DFT results

La2AgIn3 (No. 156) by DFT-PBEsol => calculated bandgap 0.00 eV
ordered Sn0.5Ge2.5C (No. 160), (0001) plane strained biaxially by -1.5% by DFT-HSE06 => density of states within about 0.2 eV of the Fermi energy 0.057 states/eV per atom, total energy per atom referenced to zero strain 5.480 meV/atom, half-trace of the in-plane stress tensor (compression negative) -3.275 GPa
CsRbK2Cl4 (No. 10) by TPSS (remark: doubtful: it includes the strain energy of another functional's geometry) => ΔEf -1.99 eV atom⁻¹
FeMn4Ni4 (No. 139) by DFT-PBEsol (remark: not the ground state; doubtful) => density of states within about 0.4 eV of the Fermi energy 1.268 states/eV per atom, largest single-site spin moment (m_max) 1.946 μB
ZnSiN2 (P3m1), -0.75% uniaxial strain along [11-20] by DFT-r2SCAN => a-axis length 3.044 angstrom, c lattice constant 5.226 angstrom, D_calc 4.833 g/cm3, mean nearest-neighbor separation 1.773 angstrom, shortest bond length from Si to its first coordination sphere 1.644 angstrom, largest Si–ligand distance in the first coordination shell 1.644 angstrom
Mg2YCu2 (No. 139), in the unit cell of Mg2YPd2 by DFT-r2SCAN (remark: without LO-TO splitting) => highest optical phonon frequency at Γ 328 cm-1
Sn4S7Se (R3m), at 1.5 GPa by DFT-r2SCAN (remark: without LO-TO splitting) => highest optical phonon frequency at Γ 325 cm-1
PdSn2 (No. 225) by DFT-HSE06 => volume per atom 22.6 Å3/atom; vs expt.: PdSn2 (I41/acd): volume = 21.37 Å³/atom (diffraction)
scandium monophosphide (No. 194) by SCAN => density of states within about 0.2 eV of the Fermi energy 0.112 states/eV per atom
V4Si3GeS4 (No. 121) by DFT-HSE06 => calculated bandgap 0.00 eV
Sn2TeS2 (C2/m) by optPBE-vdW (remark: doubtful: the cell and its end members may not have kept one structure) => excess enthalpy over a mechanical mixture of P-3m1 Sn2Te3 and P-3m1 Sn2S3 7.274 meV/atom
Ba6Se3TeS2 (No. 12) by DFT-PBEsol => calculated bandgap 1.69 eV